Simulation summary

compound & symmetry & system & theory & remark & result & experimental value \\
\hline
Fe$_3$NiB$_2$ & #42 & - & MACE-MPA-0 (machine-learned potential) & - & heat of formation -0.3 eV per atom & - \\
YH$_3$O$_3$ & #173 & - & PBE0@PBE & - & calculated largest E$_g$ near the Fermi energy 6.734 eV; calculated energy gap between occupied and unoccupied states 6.734 eV & - \\
Ba4FeNiO8 & Pc & neutral O vacancy (site 8 of 8), 28-atom cell, from the pure elements & PBEsol & doubtful: it includes the strain energy of another functional's geometry & E$_f$ 1.9 eV & - \\
(100)-oriented ε-Cu$_3$Sn surface & #59 & 8.5 Å thick layer & r2SCAN+rVV10 & - & WF 4.7 eV & - \\
Zr$_3$TiO$_8$ & #21 & - & LDA+U & - & mean atomic volume 13 Å^3/atom & - \\
Y$_2$Sc$_3$N$_5$ & #139 & - & MACE-MPA-0 (machine-learned potential) & - & heat of formation -1.8 eV per atom & - \\
thorium hexaboride (ThB$_6$) & #221 & (311)-oriented surface, 6.2 Å thick layer & PBEsol & - & WF 4.4 eV & ThB6 (Pm-3m): work function 2.9 eV (thermionic) \\
FeAl & Pm-3m & - & MS2 & - & calculated bandgap energy 0.0 eV & band gap 0 eV (metallic, no gap) \\
Zr$_3$O & #182 & - & PBE & - & density of states within about 0.4 eV of the Fermi energy 0.677 states/eV per atom & - \\
Ge$_3$Si$_7$ & #8 & neutral $\mathrm{F_{i}}$, supercell of 30 atoms, under silicon-rich conditions & LDA & doubtful: it includes the strain energy of another functional's geometry & E$_f$ -1.9 eV & - \\
InGa5S6 & - & sheet & HSE06@PBE & - & calculated bandgap energy 3.3 eV & - \\
SbNbSe$_4$ & #10 & free-standing 2D crystal, 1 ML & optB88-vdW & - & density of states within about 0.2 eV of the Fermi energy 0.199 states/eV per atom & - \\
copper indium oxide (CuInO$_2$) & #156 & (11$\bar{2}$0)-oriented surface, 6.9 Å thick layer & PBEsol & - & E$_{surf}$ 0.7 J m-2 & - \\
(100)-oriented NbMo$_2$ surface & #69 & 6.4 Å thick layer & PBE & doubtful: the cells may differ in a second way, such as a distortion that only some of them made, so their differences needn't come from the stated change & WF 3.8 eV & - \\
HgTe & F-43m & (110) surface, 9.4 Å film & PBEsol & doubtful: it includes the strain energy of another functional's geometry & E$_{surf}$ 0.2 J m-2 & - \\
SmSI-type hafnium chloronitride & - & neutral $\mathrm{Hf_{i}}$, biaxially strained by +1.6% in the (0001) plane (ordered-cell indices), supercell of 24 atoms & LDA & doubtful: the moment doesn't fit the electron count, so bands are partly filled on this k-mesh & net μ$_{spin}$ per cell 1.591 μ_B; largest single-site spin moment (m$_{max}$) 0.703 μ_B & - \\
(100)-oriented rutile vanadium(IV) oxide surface & - & 11.3 Å thick layer & PBEsol & - & density of states within about 0.2 eV of the Fermi energy 0.641 states/eV per atom & - \\
Ti2ZrCN2 & P3m1 & - & LDA & - & density of states within about 0.2 eV of the Fermi energy 0.369 states/eV per atom & - \\
LiMnAs & P4/nmm & neutral Li-on-As antisite, 24-atom cell, from the pure elements & r2SCAN & doubtful: it includes the strain energy of another functional's geometry & E$_f$ 4.4 eV & - \\
K$_2$Au$_3$ & #71 & - & r2SCAN+D4 & doubtful: it includes the strain energy of another functional's geometry & heat of formation -0.3 eV per atom & - \\
GeBi2SeTe3 & R3m & sheet, 1 layer & LAK & doubtful & ionisation energy 4.6 eV & - \\
tetratantalum hafnium pentacarbide (HfTa$_4$C$_5$) & #166 & $\mathrm{Nb_{Hf}}$, sublattice concentration 1/4 & PBEsol & - & substitution energy E$_{sub}$ 0.9 eV & - \\
Zr$_3$Ti$_2$Si$_3$ & #193 & neutral $\mathrm{Vac_{Zr}}$, 32-atom supercell, referenced to the pure elements & PBEsol & - & E$_f$ 4.1 eV & - \\
galena (PbS) & Fm-3m & (110) surface, 18.8 Å film & PBEsol & - & E$_{surf}$ 0.5 J m-2 & - \\